Simulation summary

DFT (PBE) run on orthorhombic Mg2Zn2S3Se (space group Amm2, orthorhombic), (100) plane strained biaxially by +1% finished: lattice constant a = 3.949 Å, lattice constant b = 8.069 Å, lattice constant c = 11.43 Å, density = 3.234 g/cm³, mean distance to the nearest neighbour = 2.423 Å, shortest distance from S to its first shell of neighbours = 2.392 Å
DFT (PBEsol) run on monoclinic GeSiP2O (space group Cc, monoclinic) finished: transverse speed of sound in a polycrystal = 3.169 km/s, elastic Debye temperature = 390.5 K
DFT (PBE) run on orthorhombic Sn2GeSiO8 (space group Cmm2, orthorhombic), (010) plane strained biaxially by -1.2% finished: mean electron mass = 0.24 electron masses
PBE+D3(BJ) run on orthorhombic CaHgF4 (space group Cmmm, orthorhombic) finished: mean electron mass = 0.60 electron masses
HSE06@PBE run on CdSnAl4O8 (space group F-43m) finished: computed smallest direct gap = 2.519 eV
AM05 run on cubic Li2HgBi (space group F-43m, cubic) finished: density of states within about 0.2 eV of the Fermi level = 0.552 states/eV per atom, mean Fermi velocity = 5.584 10⁵ m/s
DFT (PBEsol) run on hexagonal VMo2CrN4 (space group P-6m2, hexagonal) finished: volume = 8.9 Å³ per atom
PBE+U run on Sr2VRuO6 (space group P-1) finished: largest spin moment on one atom = 1.420 μB
PBE+D3(BJ) run on AgAlS2 (space group P3m1) finished: computed band gap = 1.75 eV [experiment: AgAlS2 (chalcopyrite, I-42d): band gap = 3.13 eV]
PBE+U run on orthorhombic RbMnAsO4 (space group Pnma, orthorhombic) finished: largest spin moment on one atom = 4.580 μB
PET-OMAD-S+D3(BJ) (machine-learned potential) run on rhombohedral ordered GaTe0.5Se0.5 (space group R3m, rhombohedral), (0001) plane strained biaxially by -3.6% finished: volume = 24.1 Å³ per atom
DFT (LDA) run on monoclinic ordered W0.5Mo0.5Te2 (space group Pm, monoclinic), +4.5% shear deformation between [010] and [001] finished: density of states within about 0.4 eV of the Fermi level = 0.339 states/eV per atom
PBE0@PBE run on tetragonal NaLaZr2O6 (space group I-42m, tetragonal) finished: computed band gap = 6.44 eV
PBE+SOC run on cubic TiSi (space group F-43m, cubic), at 12 gigapascals finished: computed band gap = 0.00 eV [experiment: TiSi (Pnma) at ambient pressure: band gap = 0 eV (metallic, no gap)]
PBEsol+D3(BJ) run on rhombohedral Bi2Te3 (space group R-3m, rhombohedral) finished: volume = 32.6 Å³ per atom [experiment: volume = 33.87 Å³/atom (diffraction)]
DFT (PBEsol) run on AuP, sheet finished: computed band gap = 0.00 eV